Computed values

Formula  Symmetry  System  Theory  Remark  Electron affinity [eV]  expt.
In2GaAlN4  R3m  (11-20) surface, 6.7 Å film  SCAN  -  4.43  -
cubic AlN  F-43m  (110) surface, 10.9 Å film  HSE06@PBE  -  2.73  AlN (phase not stated): electron affinity 1.9 eV (clean surface, approximate)
PbO  -  sheet  r2SCAN+rVV10  -  1.83  -
MgS  -  (001) film, about 10 Å thick, with Zn for the outermost Mg  HSE06@PBE  -  5.11  -
rutile SnO2  P42/mnm  (100) surface, 9.5 Å film  PBEsol  -  6.44  SnO2 (P42/mnm): electron affinity 4.3 eV
In3P2As  I-4m2  (100) surface, 6.4 Å film  HSE06@PBE  -  4.27  -
WMoS4  -  sheet  PBEsol+U  -  4.06  -
ordered Hf0.5Zr0.5S2  P2/m  sheet, 2 layers  optB88-vdW  -  5.68  -
zincblende MgTe  -  (110) surface, 6.9 Å film  LDA  -  3.62  -
alpha-quartz SiO2  P3221  (0001) surface, 10.9 Å film  PBEsol  -  4.65  SiO2 (amorphous): electron affinity 0.9 eV (300 K, approximate)
β-InSe  P63/mmc  sheet, 1 layer  HSE06@PBE  -  4.13  InSe (layered, R3m): electron affinity 4.45 eV (few layers)
Ga3As2Sb  I-4m2  (100) surface, 8.2 Å film  PBE  -  3.79  -
Bi2Sb2S3Te3  C2/m  sheet, 2 layers  PBE+D3(BJ)  -  4.72  -
alpha-GeTe  R3m  (11-20) surface, 6.2 Å film  PBEsol  -  4.37  GeTe (R3m): electron affinity 4.2 eV (2e+20 carriers per cm³, from Al-Al2O3-GeTe junction, tunnelling)
Ag2S  P43212  (100) surface, 4.5 Å film  r2SCAN+SOC  -  4.30  Ag2S (P21/c): electron affinity 3.66 eV
GeBi2Te4  R3m  sheet, 1 layer  rev-vdW-DF2  doubtful  5.04  -
Ga2CS  R3m  (11-20) surface, 7.0 Å film  PBE+D3(BJ)  -  4.22  -
ordered In0.5Ga0.5Se  P3m1  sheet, 2 layers  PBE0@PBE  doubtful  4.12  -
wurtzite ZnTe  -  (10-10) surface, 3.8 Å film  PBE  -  3.32  ZnTe (cubic, F-43m): electron affinity 3.5 eV
LiOH  P4/nmm  sheet, 2 layers  PBE+D3(BJ)  -  1.09  -
AuTlI4  P21/c  sheet, 1 layer  HSE06@PBE  -  5.08  -
AlYO3  P3m1  (11-20) surface, 6.6 Å film  HSE06@PBE  -  1.30  -
BaSnS2  -  (010) film, about 12 Å thick, with Sr for the outermost Ba  r2SCAN+rVV10  -  2.15  -
InS  P63/mmc  sheet, 3 layers  PBE+D3(BJ)  -  4.83  -
ordered ZnS0.4Se0.4Te0.2  I-4m2  (100) surface, 4.0 Å film  AM05  -  2.84  -
3C-SiC  F-43m  (110) surface, 7.7 Å film, hydrogen-capped  SCAN  -  2.87  -
A-type Gd2O3  -  (0001) surface, 11.7 Å film  HSE06+D3(BJ)  -  1.74  Gd2O3 (Ia-3): electron affinity 2.5 eV
Ta2O5  Pmmn  (100) surface, 9.7 Å film  PBE  -  3.85  Ta2O5 (phase not stated): electron affinity 3.3 eV
GeSb2Se2Te2  -  neutral point defect Vac_{Se} (6-fold site) in a sheet, 28-atom cell  PBE  doubtful  5.44  -
Sb2Te3  -  sheet  PBE+D3(BJ)  -  4.14  -
SnSe2  -  sheet  rev-vdW-DF2  -  5.61  -
GeSb2SeTe3  R3m  sheet, 1 layer  r2SCAN+rVV10  doubtful  4.23  -